Computed values

Compound  Symmetry  System  Theory  Remark  Result  measured
monoclinic Ta2NbCN2  Pm, no. 6  -  r²SCAN  -  density of states within about 0.2 eV of the Fermi level 0.208 states/eV per atom  -
tetragonal Th3Ge2  P4/mbm, no. 127  (001) in-plane biaxial strain of -2.25%, no out-of-plane cell relaxation  PET-OMat-S (machine-learned potential)  -  energy relative to the unstrained cell 17.21 meV/atom; mean in-plane stress, positive in tension -4.772 GPa  -
Zr6MnTe2  P-62m  +3% biaxial strain in the (10-10) plane  HSE  -  net magnetic moment 0.28 μB/atom  -
cubic Mn3Pt  Pm-3m, no. 221  -  GGA-PBE  not the ground state  density of states within about 0.2 eV of the Fermi level 1.212 states/eV per atom; mean Fermi velocity 3.579 10⁵ m/s; spin polarisation near the Fermi level 15.66 %; shear modulus (Hill average) 174.1 GPa; Young's modulus (Hill average) 423.7 GPa; elastic constant C11 415.7 GPa  -
trigonal Ti2Si3C5  P3m1, no. 156  -  HSE03  -  calculated smallest direct gap 1.651 eV  -
cubic SrHfO3  Pm-3m  -  GGA-PBE  -  mean electronic relative permittivity 4.362; long-wavelength refractive index (mean over directions) 2.088; birefringence (extraordinary less ordinary index) 0.000  -
TaSnPt2S8  P2/m  -  rev-vdW-DF2  -  density of states within about 0.4 eV of the Fermi level 0.467 states/eV per atom  -
Ca2AuN  Fm-3m  at 5 GPa  MACE-MPA-0 (machine-learned potential)  -  volume 18.7 Å³/atom  Ca2AuN (Cmcm) at ambient pressure: volume = 19.89 Å³/atom (diffraction)